DFT results

r2SCAN meta-GGA gives La2ZnO4 (Pnma, #62) a volume of 17 Å³/atom.
r2SCAN meta-GGA predicts that LuInO3 (P63cm, #185) has a calculated energy gap of 2.3 eV.
Boltzmann equation in r2SCAN, with Zn's mass set to 16 predicts that Gd3ZnAlS7 (P63, #173) (temperature: 300, mass of: Zn, mass: 16.0) (remark: without scattering by spins) has a b-axis lattice thermal conductivity at 300 K (BTE, r2SCAN) with the atomic mass of one element changed of 1.30 W/m·K and a lattice thermal conductivity along the c axis at 300 K (BTE, r2SCAN, one element's mass modified) of 2.05 W/m·K.
r2SCAN meta-GGA predicts that Gd3AsO7 (Pnma, #62) (remark: the magnetic order is undecided) has a net magnetization of 0.0 Bohr magnetons per atom.
r2SCAN+DMFT at 600 K with a fixed double counting, paramagnetic, from the conductivity under 0.5 eV predicts that Mn5FeCo4 (P4/mmm) has a DMFT plasma frequency from the optical conductivity below 0.5 eV of 4.52 eV.
DD-r2SCANH with spin-orbit coupling gives Ga4Sb3As (I-42m, #121) a lowest direct band-to-band transition energy minus band gap in DD-r2SCANH of 0.00 eV.
Boltzmann equation in r2SCAN gives Tb7Cu3Te12 (P31m, #157) (temperature: 300) a Tr(κL)/3 (r2SCAN, T = 300 K) of 1.63 W/m·K, a smallest eigenvalue of the κL tensor at 300 K (r2SCAN-BTE) of 1.20 W/m·K, a ratio of largest to smallest principal lattice thermal conductivity at 300 K from the phonon Boltzmann equation at the r²SCAN level of 1.55, an average phonon broadening relative to mode frequency at 300 K from the BTE with the r2SCAN functional of 1.83 % and a wave-like tunneling fraction of the lattice thermal conductivity at 300 K from the Boltzmann transport equation with r2SCAN of 8.74 %.
Meep, on r2SCAN gives Y6In2C (Fm-3m, #225) a WGP extinction ratio at 365 nm of 21.6 dB and a WGP transmittance at 365 nm of 65 %.
HSE06 hybrid DFT gives AuAlSe2 (I-42d, #122) an n-type Fermi surface complexity factor Nv*K* from HSE06 of 0.9, a HSE06 electron effective mass along the lightest direction of 0.12 m₀, an effective mass m* of electrons along the axis of largest mass from the HSE06 hybrid functional of 0.13 m₀, a minimum same-k energy spacing from the lowest conduction band to the next near the conduction band minimum in HSE06 of 1.66 eV, an assured electron complexity factor (HSE06) of 0.9 and an assured HSE06 electron DOS effective mass of 0.12 m₀.
r2SCAN+rVV10 gives LiLuTeS (P3m1, #156) a formation energy of -1.7 eV atom⁻¹.
r2SCAN meta-GGA predicts that lead chromate oxide (Pb2CrO5) (C2/m, #12) has a volume of 16 Å³/atom. In experiments on it, the volume is 15.86 Å³/atom (diffraction).
HSE06 hybrid DFT predicts that CaZn4Se5 (P3m1, #156) has a calculated smallest direct band-gap energy Eg,dir of 2.17 eV, a calculated band gap in the presence of spin-orbit coupling of 2.03 eV, a volumetric mass density of 4.57 g cm⁻³ and an energy relative to competing phases of 113 meV atom⁻¹.
r2SCAN+DMFT at 600 K with a fixed double counting, paramagnetic, from the conductivity under 0.5 eV predicts that Fe2NiB (I-4, #82) has a DMFT plasma frequency from the optical conductivity below 0.5 eV of 4.46 eV.
r2SCAN+rVV10 predicts that Sc4Bi3Se (P-6m2, #187) has a bulk modulus B0 of 69 GPa.
r2SCAN meta-GGA predicts that ZnGaAsS (R3m, #160) has a volume of 21 Å³/atom.
r2SCAN+rVV10 gives Zn5Se4S (Imm2) a r2SCAN phonon thermal conductivity in the a direction at 300 K from Boltzmann transport theory of 15.95 W/m·K, a lattice thermal cond. κ_latt ∥ b (T = 300 K, r2SCAN, Boltzmann eq.) of 13.59 W/m·K, a lattice thermal conductivity along [001] at 300 K obtained by solving the BTE with r2SCAN force constants of 14.81 W/m·K, a mean free path above which phonons carry half of the heat at 300 K (Boltzmann transport, r²SCAN) of 264.9 nm, an isotopically pure average lattice thermal conductivity at 300 K (r2SCAN, BTE) of 15.33 W/m·K and a four-phonon contribution to the total scattering rate of heat-carrying phonons at 300 K (BTE, r2SCAN) of 15.3 %.
G0W0 with the Wannier-Mott model (from r2SCAN) gives Mg2HgZnS4 (I-42m) (remark: with the binding by the Wannier-Mott model) a calculated optical energy gap from BSE on top of G0W0 of 3.22 eV and a lowest G₀W₀-BSE excitation energy at Q = 0 of 3.22 eV.
r2SCAN meta-GGA predicts that CrNb3S6 (P6322) has a volumetric mass density of 4.91 g cm⁻³, an energy relative to competing phases of -40 meV atom⁻¹, an atomization energy per atom of 5.37 eV atom⁻¹ and a density of states at the Fermi energy of 0.13 per eV per atom.
Boltzmann equation in the hybrid HSE06 predicts that LaGdO2 (R-3m, #166) has a κC/(κP + κC) at 300 K (phonon BTE, HSE06) of 0.26 % and a mode-averaged phonon linewidth normalized by frequency at 300 K with the HSE06 hybrid functional of 0.8 %.
HSE06 hybrid DFT predicts that Sm6WO12 (R-3, #148) (remark: 4f levels left out) has a calculated smallest direct band-gap energy Eg,dir of 4.46 eV.
HSE06 hybrid DFT gives Na2ZnSi2O6 (Fdd2, #43) a net magnetization of 0.0 Bohr magnetons per atom.
r2SCAN meta-GGA gives HfPd5Ge (P4/mmm, #123) a bulk modulus B0 of 177 GPa.
r2SCAN meta-GGA predicts that Sr3Ir (Pnma) has a net magnetization of 0.0 Bohr magnetons per atom.
r2SCAN meta-GGA gives SrAu8Zn4 (I4/mmm, #139) a volumetric mass density of 13.83 g cm⁻³, an energy relative to competing phases of -1 meV atom⁻¹, an atomization energy per atom of 3.03 eV atom⁻¹ and a density of states at the Fermi energy of 0.27 per eV per atom.
r2SCAN meta-GGA gives CuCo4GaSe8 (F-43m, #216) a G-modulus of 51 GPa and a Young's modulus E of 130 GPa.
r2SCAN meta-GGA gives BeCdSi2P4 (I-4) (remark: with a line 83% as strong at 222 cm⁻¹) a frequency of the most intense Raman mode above 50 cm⁻¹ of 315 cm⁻¹.
r2SCAN meta-GGA predicts that ditin trioxide (Sn2O3) (R-3, #148) has a calculated EP at the smallest direct gap of 2.73 eV.
r2SCAN+rVV10 predicts that the PrBi3Se6(10-2) surface (P21/m, #11) (remark: perhaps lowered by a distortion) has a surface energy per unit area of 0.4 J/m^2.
r2SCAN meta-GGA predicts that the (10-10) surface of GdInO3 (P63cm) has a surface energy per unit area of 1.2 J/m^2.
r2SCAN meta-GGA predicts that MgHf3N4 (Pm-3m, #221) has an absolute reflectance anisotropy between polarizations at 633 nm of 0 points.
r2SCAN meta-GGA predicts that MgAg6Cd (Pmm2, #25) has a volume of 18 Å³/atom.
r2SCAN+rVV10 gives Cs2Se (Pnma) a bulk modulus B0 of 14 GPa.